## Hg2Zn3Se4Te (R3m), +0.5% biaxial strain in the (0001) plane
HSE06 results
computed Eg^dir: 0.664 eV
E_strained − E_unstrained: 0.405 meV atom⁻¹
average in-plane normal stress (+ tensile, − compressive): 0.484 GPa

## monoclinic CoAlSi (P2_1/m, monoclinic), pressurized to 6 GPa
HSE06 results
computed band-gap energy: 0.00 eV

## rhombohedral graphite (C), pressurized to 1 GPa
r2SCAN+rVV10 results
volume per atom: 8.5 Å^3/atom
experiment: C (R-3m) at ambient pressure: volume 8.74 Å³/atom (diffraction)

## rhombohedral LiZnSeCl (R3m, rhombohedral)
HSE06 results
computed band-gap energy: 3.27 eV

## monoclinic Na3Li2InO4 (C2, monoclinic)
r2SCAN results
remark: doubtful: the cell and its end members may not have kept one structure
Li5InO4–Na5InO4 mixing energy (C2/m endmembers as reference): 59.58 meV atom⁻¹

## tetragonal AgNi7 (P4/mmm, tetragonal)
SevenNet-l3i5 (machine-learned potential) results
volume per atom: 11.8 Å^3/atom

## Al6CuNi5 (Immm)
PBEsol results
longitudinal wave velocity of the polycrystalline aggregate: 6.847 km s⁻¹
S-wave velocity of the polycrystalline material: 3.862 km s⁻¹
elastic-constant Debye temperature TD: 532.5 K

## tetragonal MoCo4Al3 (P4/mmm, tetragonal)
PBEsol results
magnetic moment per atom: 0.38 μB/atom

## open-framework Si (Si24) (Cmcm)
N12-SX results
computed Eg^dir: 1.183 eV
experiment: smallest direct gap 1.39 eV (powder, optical absorption edge)

## SnBi4S7 (P-3m1), +2.4% uniaxial strain along [11-20]
r2SCAN+rVV10 results
E_strained − E_unstrained: 3.261 meV atom⁻¹
uniaxial stress σ (positive in tension): 1.687 GPa

## cubic VCo (Pm-3m, cubic)
LAK results
formation energy: -0.17 eV atom⁻¹

## Ti3Si4C7 (R3m)
SevenNet-0 (machine-learned potential) results
second-order elastic constant C44: 24.45 GPa
polycrystalline Poisson's ratio ν (Hill average): 0.380
longitudinal wave velocity of the polycrystalline aggregate: 8.743 km s⁻¹
S-wave velocity of the polycrystalline material: 3.851 km s⁻¹
elastic-constant Debye temperature TD: 573.0 K

## CdSnZn2Te4 (I-4), +1.5% uniaxial strain along [001]
GW (G0W0 from HSE06) results
computed Eg^dir: 2.001 eV

## trigonal Ba2SrAs2 (P-3m1, trigonal), +0.75% (0001) biaxial strain
LDA results
remark: without LO-TO splitting
ω_max(Γ): 145 cm^-1

## MoRu2Co (P4/mmm)
MS2 results
volume per atom: 13.0 Å^3/atom

## monoclinic ScAl (P2_1/m, monoclinic)
LDA results
computed band-gap energy: 0.00 eV

## monoclinic SrAgO2 (C2/m, monoclinic)
PET-MAD-S 1.6 (machine-learned potential) results
volume per atom: 15.4 Å^3/atom

## rhombohedral CdHg3ZnS5 (R3m, rhombohedral), pressurized to 2 GPa
r2SCAN+D3(BJ) results
computed Eg^dir: 0.401 eV

## monoclinic La4C4S3O (Cm, monoclinic)
RS-DDH+SOC results
computed band-gap energy: 3.27 eV

## Mg3CuAl3Ge2 (P-62m)
r2SCAN results
e-ph resistivity at 300 K (I ∥ ab): 22.86 μΩ·cm
phonon-limited resistivity along the c axis at 300 K: 19.83 μΩ·cm
electron-phonon interaction constant lambda: 0.420
conduction-electron mean free path at 300 K: 8.768 nm

## tetragonal Fr2MoOI5 (I4mm, tetragonal), -3% uniaxial strain parallel to [110]
HSE06 results
remark: not the ground state
largest single-site spin moment (m_max): 0.473 Bohr magnetons
E_strained − E_unstrained: 0.966 meV atom⁻¹
uniaxial stress σ (positive in tension): -0.215 GPa

## orthorhombic MgCdZnSe3 (Imm2, orthorhombic)
PBEsol results
CBM effective mass: 0.11 m₀

## Ca2InSbO6 (C2/m), +1.6% biaxial strain in the (100) plane
r2SCAN results
volume per atom: 12.9 Å^3/atom

## Zr3SeTe5 (P3m1)
LDA results
density of states within about 0.2 eV of the Fermi energy: 0.293 states/eV per atom